Computed values

With PET-OMat-S (machine-learned potential), we obtain for Ru5NiNb4Ti2 in I4/mmm (remark: doubtful: the cell and its end members may not have kept one structure) an alloy formation enthalpy from the P4/mmm parent compounds TiNb2Ru3 and TiNb2Ni3 of -9.713 meV/atom.

With SevenNet-0 (machine-learned potential), we obtain for Al3BN4 in P-43m (remark: without LO-TO splitting) a highest-frequency Γ mode without LO–TO splitting of 751 cm^-1.

With HSE, we obtain for SnPt2VCa in I-4m2 a lowest optical phonon frequency at Γ (imaginary shown as negative) of 78.33 cm^-1.

With rVV10, we obtain for SnAu7 in Fm-3m a cell volume per atom of 19.4 Å^3/atom.

With GGA-PBEsol, we obtain for SnHfSe in P4/nmm (remark: without LO-TO splitting) a highest-frequency Γ mode without LO–TO splitting of 227 cm^-1.

Calculations on Al2B3N5 in I-4m2 ((100) plane strained biaxially by +2%, remaining dimensions unchanged) with HSE yield a mean NN distance of 1.694 Å, a minimum distance from Al to its nearest neighbors of 1.834 Å and a longest Al bond length in the first coordination shell of 1.856 Å.

With r2SCAN0, we obtain for Hg3PbS4 in I-42m a calculated E_g of 2.35 eV.

With GFN1-xTB (tight binding), we obtain for Al3P2As in P3m1 (under uniaxial strain of -0.75% in the [1-100] direction) a cell volume per atom of 21.4 Å^3/atom.

With WC, we obtain for Ga2Ru in Fddd (remark: doubtful: the gap is so narrow that the bands may be crossed or inverted) a calculated minimum direct band gap of 1.083 eV.

Calculations on La2MnCoSi6 in Amm2 (-1.5% biaxial strain in the (001) plane) with GGA-PBEsol yield a lowest optical phonon frequency at Γ (imaginary shown as negative) of 111.3 cm^-1.

Experiment gives unstrained Ga2S3 (monoclinic, Cc) a band gap of 3.05 eV (single crystal, 300 K, thermoreflectance). With GGA-PBEsol, we obtain for alpha′-digallium trisulfide in Cc ((001) plane strained biaxially by +2.4%, remaining dimensions unchanged) a calculated E_g of 1.72 eV.

Calculations on SnCa3F2 in Cmcm (-0.8% biaxial strain parallel to (001)) with r²SCAN (remark: without LO-TO splitting) yield a highest-frequency Γ mode without LO–TO splitting of 408 cm^-1.

With PBEsol0, we obtain for Li3As in Fm-3m a calculated minimum direct band gap of 4.146 eV.

Calculations on In4AlSb2P3 in Cm with GGA-PBEsol yield a longitudinal wave velocity of the polycrystalline aggregate of 4.401 km s⁻¹, a transverse elastic wave velocity in the polycrystal of 2.402 km s⁻¹ and a Debye temperature (elastic) of 263.9 K.

Calculations on InBP2 in R3m (ε = +2.4% along [1-100], all other strain components zero) with HSE yield a calculated E_g of 0.65 eV.

When unstrained MoTe2 (P63/mmc) is measured, the smallest direct gap is 1.06 eV (spectroscopic ellipsometry). Calculations on 2H-molybdenum(IV) telluride in P6_3/mmc (under uniaxial strain of -1% in the [11-20] direction) with HSE yield a calculated minimum direct band gap of 1.451 eV.

With HSE, we obtain for TiZrGe2O8 in Immm (under 5 GPa pressure) a longest O bond length in the first coordination shell of 2.052 Å and a ΔV/V_0 of -2.028 %.

Calculations on Al2InSc4N7 in R3m with r²SCAN yield a harmonic mean of the directional hole effective masses of 0.655 mₑ.

Calculations on SbAlF6 in R-3 with r²SCAN (remark: without LO-TO splitting) yield a highest-frequency Γ mode without LO–TO splitting of 596 cm^-1.

With r²SCAN, we obtain for Hg3Sn2Se4Te in R3m a ΔE_f of -0.24 eV/atom.

With r2SCAN+D3(BJ), we obtain for Mo2WS2Se4 in Cm (ε = +2.4% along [010], all other strain components zero) a mean NN distance of 2.470 Å, a minimum distance from Se to its nearest neighbors of 2.518 Å and a longest Se bond length in the first coordination shell of 2.539 Å.

Calculations on Ga2Y3Mg in P4/mmm with r2SCAN+D3(BJ)-ATM yield an electronic DOS in a window of about ±0.4 eV centered on the Fermi energy of 0.587 states/eV per atom.

With GGA-PBEsol, we obtain for GaBNP in P3m1 a calculated minimum direct band gap of 0.445 eV.

With PET-OMAD-S (machine-learned potential), we obtain for Ti3Zr3Te4 in Amm2 (remark: doubtful: it includes the strain energy of another functional's geometry) a ΔE_f of -0.61 eV/atom.